Simulation summary

| crystal | symmetry | case | theory | remark | result | measured |
|---|---|---|---|---|---|---|
| Ti3Nb2V2N7 | R3m | +0.75% biaxial strain in the (0001) plane | r²SCAN | - | lattice strain Δd/d0 of the (0001) planes -0.721 % | - |
| LaGaO3 | Imma | - | r²SCAN | - | calculated bandgap energy 4.2 eV | LaGaO3 (Pnma): band gap 4.4 eV |
| Fe₇Ni | P2/m | - | GGA-PBEsol | - | volume per atom 11 A^3/atom | - |
| BeMnS₂ | I4̄2d | - | PBEsol+DMFT | - | largest persistent d-electron local moment in the paramagnet 4.766 Bohr magnetons; largest instantaneous d-shell magnetic moment 4.790 Bohr magnetons | - |
| CaRhCoP₂ | I4̄m2 | pressure: 16 GPa | r²SCAN | - | volume per atom 14 A^3/atom | - |
| PuAl₃ | R3̄m | - | HSE | not the ground state | total magnetic moment per atom 1.3 Bohr magnetons per atom | - |
| CaRuC | P4/nmm | - | r²SCAN+SOC | - | N(E) within ~0.2 eV of EF 0.416 states/eV per atom | - |
| SrCaIrAuIn₄ | P1 | (001) in-plane biaxial strain of +1% | HSE12 | - | N(E) within ~0.4 eV of EF 0.361 states/eV per atom | - |
| MgPd₂ | Pnma | - | GGA-PBEsol | - | E_form -0.6 eV atom⁻¹ | - |
| Ti2Ta3Hf3 | Immm | - | GGA-PBEsol | - | E_form 0.2 eV atom⁻¹ | - |
| ordered Cd₀.₈Zn₀.₂Se | I4̄ | (001) in-plane biaxial strain of -1.2% | GGA-PBEsol | - | hole eff. mass (directional harmonic avg.) 0.150 m_0; E_strained − E_unstrained 1.376 meV per atom; mean in-plane stress (negative in compression) -0.608 GPa | - |
| ordered Sn₀.₂Ge₀.₄Si₀.₄ | Imm2 | [100] axis strained uniaxially by +4.5% | LAK | doubtful: the gap is so narrow that the bands may be crossed or inverted | calculated minimum direct band gap 0.100 eV | - |
| In4Ga2Te3Se3 | P3m1 | -1.2% biaxial strain in the (0001) plane | rev-vdW-DF2 | - | E_strained − E_unstrained 2.260 meV per atom; mean in-plane stress (negative in compression) -0.892 GPa | - |
| Co₃Ga | Fm3̄m | - | BEEF-vdW | - | N(E) within ~0.2 eV of EF 1.162 states/eV per atom; average vF 2.306 10⁵ m/s; spin polarization near EF -65.52 %; largest local magnetic moment (spin contribution) 1.741 Bohr magnetons | - |
| UCo₂Ni₂Sn | Imm2 | (100) biaxial strain, ε∥ = +3.6%, ε⊥ = 0 | r²SCAN | doubtful: the cells may be in different spin or electronic states, so their differences needn't come from the stated change | total magnetic moment per atom 0.3 Bohr magnetons per atom | - |
| lithium carbodiimide | I4/mmm | (001) in-plane biaxial strain of -0.5% | optB88-vdW | - | volume per atom 12 A^3/atom | unstrained Li2CN2 (I4/mmm): volume 11.78 Å³/atom (diffraction) |